* elpasolite K2NaCrF6: harmonic phonons (r²SCAN+U, with PBEsol+U's Born charges) lowest q = 0 optical phonon wavenumber at the r2SCAN+U level (negative for an unstable mode) -12 cm⁻¹, highest Γ-point phonon frequency without LO-TO splitting (r2SCAN+U) 564 cm⁻¹, wavenumber of the softest cell-doubling mode from r²SCAN+U (negative when imaginary) 16 cm⁻¹, maximum phonon frequency (r2SCAN+U) 612 cm⁻¹
* Cu6TiO8 (space group I422), element: Ti: harmonic phonons (r²SCAN+U, with PBEsol+U's Born charges) lowest q = 0 optical phonon wavenumber at the r2SCAN+U level (negative for an unstable mode) 70 cm⁻¹, highest Γ-point phonon frequency without LO-TO splitting (r2SCAN+U) 622 cm⁻¹, wavenumber of the softest cell-doubling mode from r²SCAN+U (negative when imaginary) 64 cm⁻¹, largest imaginary phonon frequency (r2SCAN+U, reported as negative, 0 if none) 0 cm⁻¹, maximum phonon frequency (r2SCAN+U) 650 cm⁻¹, average vibrational frequency from r2SCAN with a Hubbard U correction 353 cm⁻¹
* GdFeO3-type BiMnO3: harmonic phonons (r²SCAN+U, with PBEsol+U's Born charges) lowest q = 0 optical phonon wavenumber at the r2SCAN+U level (negative for an unstable mode) 59 cm⁻¹, highest Γ-point phonon frequency without LO-TO splitting (r2SCAN+U) 540 cm⁻¹, wavenumber of the softest cell-doubling mode from r²SCAN+U (negative when imaginary) 33 cm⁻¹, largest imaginary phonon frequency (r2SCAN+U, reported as negative, 0 if none) 0 cm⁻¹, maximum phonon frequency (r2SCAN+U) 596 cm⁻¹, average vibrational frequency from r2SCAN with a Hubbard U correction 283 cm⁻¹ [expt.: BiMnO3 (C2/c): highest zone-centre phonon 637 cm⁻¹ (at 300 K, by Raman spectroscopy, on a single crystal)]
* Gd3CuO6 (space group P-1): harmonic phonons (r²SCAN+U, with PBEsol's Born charges) lowest q = 0 optical phonon wavenumber at the r2SCAN+U level (negative for an unstable mode) 53 cm⁻¹, highest Γ-point phonon frequency without LO-TO splitting (r2SCAN+U) 639 cm⁻¹, wavenumber of the softest cell-doubling mode from r²SCAN+U (negative when imaginary) 45 cm⁻¹, largest imaginary phonon frequency (r2SCAN+U, reported as negative, 0 if none) 0 cm⁻¹, maximum phonon frequency (r2SCAN+U) 651 cm⁻¹, average vibrational frequency from r2SCAN with a Hubbard U correction 312 cm⁻¹
* Fe6Ti4O15 (space group P-1): harmonic phonons (r²SCAN+U, with PBEsol+U's Born charges) lowest q = 0 optical phonon wavenumber at the r2SCAN+U level (negative for an unstable mode) 45 cm⁻¹, highest Γ-point phonon frequency without LO-TO splitting (r2SCAN+U) 748 cm⁻¹, wavenumber of the softest cell-doubling mode from r²SCAN+U (negative when imaginary) 22 cm⁻¹, ω_max (r2SCAN+U) 749 cm⁻¹, average vibrational frequency from r2SCAN with a Hubbard U correction 362.2 cm⁻¹, zero-point vibrational energy (ZPVE) calculated with r2SCAN+U 67.4 meV atom⁻¹
* Na2CuGaO4 (space group P2/m), element: Ga: r²SCAN+U, harmonic lowest q = 0 optical phonon wavenumber at the r2SCAN+U level (negative for an unstable mode) 112 cm⁻¹, highest Γ-point phonon frequency without LO-TO splitting (r2SCAN+U) 631 cm⁻¹, wavenumber of the softest cell-doubling mode from r²SCAN+U (negative when imaginary) 77 cm⁻¹, largest imaginary phonon frequency (r2SCAN+U, reported as negative, 0 if none) 0 cm⁻¹, maximum phonon frequency (r2SCAN+U) 648 cm⁻¹, average vibrational frequency from r2SCAN with a Hubbard U correction 329 cm⁻¹
* LiLa4NiO8 (space group Cmmm): harmonic phonons (r²SCAN+U, with PBEsol+U's Born charges) lowest q = 0 optical phonon wavenumber at the r2SCAN+U level (negative for an unstable mode) 24 cm⁻¹, highest Γ-point phonon frequency without LO-TO splitting (r2SCAN+U) 694 cm⁻¹, wavenumber of the softest cell-doubling mode from r²SCAN+U (negative when imaginary) 53 cm⁻¹, largest imaginary phonon frequency (r2SCAN+U, reported as negative, 0 if none) 0 cm⁻¹, maximum phonon frequency (r2SCAN+U) 731 cm⁻¹, average vibrational frequency from r2SCAN with a Hubbard U correction 296 cm⁻¹
* pyrochlore Lu2V2O7 (space group Fd-3m): harmonic phonons (r²SCAN+U, with PBEsol+U's Born charges) lowest q = 0 optical phonon wavenumber at the r2SCAN+U level (negative for an unstable mode) 35 cm⁻¹, highest Γ-point phonon frequency without LO-TO splitting (r2SCAN+U) 766 cm⁻¹, wavenumber of the softest cell-doubling mode from r²SCAN+U (negative when imaginary) 20 cm⁻¹, largest imaginary phonon frequency (r2SCAN+U, reported as negative, 0 if none) 0 cm⁻¹, maximum phonon frequency (r2SCAN+U) 788 cm⁻¹, average vibrational frequency from r2SCAN with a Hubbard U correction 332 cm⁻¹